[LDA] ZB gallium arsenide: atomic volume = 22.2 A^3/atom [experimental value: volume 22.59 Å³/atom (diffraction)]
[r²SCAN] GaAl2P2N (Imm2): E_form = -0.63 eV atom⁻¹
[GGA-PBEsol] Ti3NiSi4 (Pm): E_form = -0.63 eV atom⁻¹
[PBE+D4] ice XI (water) (remark: doubtful: it includes the strain energy of another functional's geometry): E_form = -1.08 eV atom⁻¹ [experimental value: H2O (ice, P63/mmc): formation enthalpy -292.72 kJ/mol, or -1.0113 eV/atom (298 K)]
[PET-OMAD-S (machine-learned potential)] Tl5InBi6 (I4/mmm) (remark: without LO-TO splitting): ω_max(Γ) = 83 cm^-1
[LDA] palladium ditelluride (P-3m1), (0001) plane strained biaxially by -1%: near-Fermi-level density of states (DOS, window half-width ≈ 0.2 eV) = 0.504 states/eV per atom
[GGA-PBEsol] beta-beryllium oxide, (001) plane strained biaxially by -1% (remark: without LO-TO splitting): ω_max(Γ) = 971 cm^-1 [experimental value: unstrained BeO (bromellite, P63mc): highest zone-centre phonon 1097 cm⁻¹ (Raman)]
[GGA-PBE] CuSnO2, two-dimensional crystal, +0.8% in-plane uniaxial strain perpendicular to the shortest lattice vector (remark: doubtful): near-Fermi-level density of states (DOS, window half-width ≈ 0.2 eV) = 0.238 states/eV per atom
[GGA-PBEsol] YIn5N6 (P-3m1): average electron effective mass = 0.10 m₀
[revPBE] germanium dichloride, two-dimensional crystal: EA = 4.32 eV
[GGA-PBEsol] NbN (Fm-3m): atomic volume = 10.5 A^3/atom [experimental value: volume 10.50 Å³/atom (diffraction)]
[rev-vdW-DF2] Ge2ZnO3 (P4mm): atomic volume = 15.0 A^3/atom
[MS2] Sn2TeS2Se, two-dimensional crystal: near-Fermi-level density of states (DOS, window half-width ≈ 0.2 eV) = 0.167 states/eV per atom
[GGA-PBE] W5Co3Pt2 (P4/mmm): atomic volume = 14.1 A^3/atom
[GGA-PBEsol] MoSeTe, sheet, -1.2% biaxial strain in its plane: lowest zone-centre optic mode frequency (negative when imaginary) = 138.0 cm^-1
[GGA-PBEsol] rock-salt NbC (Fm-3m): Debye temperature ΘD from the average sound velocity = 772.9 K [experimental value: Debye temperature 742 K (from elastic constants, per gram-atom of alloy)]
[GGA-PBEsol] Ca3GeS (Pnma): hole conductivity effective mass (directional harmonic mean) = 0.780 m₀, Voigt–Reuss–Hill shear modulus = 22.27 GPa, Young's modulus (Voigt–Reuss–Hill average) = 57.08 GPa, total-energy difference E − E_Imma = -61.95 meV/atom, ν (Hill average) = 0.282
[GFN1-xTB (tight binding)] AlIn2Ga3N6 (Cm), +1.5% axial strain in the [100] direction: atomic volume = 14.2 A^3/atom
[GGA-PBEsol] TaTi4C5 (R-3m), (0001) plane strained biaxially by -0.75%: atomic volume = 10.0 A^3/atom
[GGA-PBE] FeCo3PtNi3 (P4mm), under uniaxial strain of +2% in the [001] direction, other dimensions fixed: calculated energy gap = 0.00 eV
[r²SCAN] ScInO3 (P63/mmc): atomic volume = 12.8 A^3/atom
[GGA-PBEsol] HfZr3Ti2N6 (Cm), (001) plane strained biaxially by +0.5%: lattice parameter a = 10.45 Å, lattice parameter b = 3.159 Å, unit-cell parameter c = 8.879 Å, mass density = 7.931 g/cc, mean distance to the closest neighbouring atom = 2.183 Å, smallest first-neighbour distance of titanium = 2.108 Å
[r²SCAN] HgMg3S2Se2 (P3m1), -1% biaxial strain in the (11-20) plane: ε⊥ (normal to the (11-20) plane) = 1.082 %
[GGA-PBE] GaAl4As5 (Imm2), +0.5% axial strain in the [001] direction: strain energy = 0.136 meV/atom, tension-positive uniaxial stress = 0.376 GPa
[PBEsol+D3(BJ)] AuBiCl4 (Cmmm), pressure: 1.5 GPa: calculated energy gap = 0.87 eV
[SevenNet-0 (machine-learned potential)] Sr6CN2Te (P4/mmm): second-order elastic constant C44 = 14.89 GPa
[GGA-PBEsol] LaLuAl2O6 (R32): average electron effective mass = 1.65 m₀
[GGA-PBE] Sr2TiCrO6 (P4/mmm), (001) plane strained biaxially by -2.25%: atomic volume = 11.5 A^3/atom
[PET-OMat-S (machine-learned potential)] ZrPdSi2 (P4/mmm): Voigt–Reuss–Hill shear modulus = 26.94 GPa, Young's modulus (Voigt–Reuss–Hill average) = 75.76 GPa, second-order elastic constant C11 = 152.0 GPa, second-order elastic constant C12 = 145.6 GPa, second-order elastic constant C13 = 100.3 GPa, second-order elastic constant C33 = 217.1 GPa
[HSE] germanium disulfide, two-dimensional crystal: calculated energy gap = 2.54 eV
[rev-vdW-DF2] CoNiGeSi (P21), (001) plane strained biaxially by +2%: near-Fermi-level density of states (DOS, window half-width ≈ 0.2 eV) = 0.513 states/eV per atom
[MACE-MPA-0 (machine-learned potential)] YLuSi2O7 (C2): lowest zone-centre optic mode frequency (negative when imaginary) = 101.2 cm^-1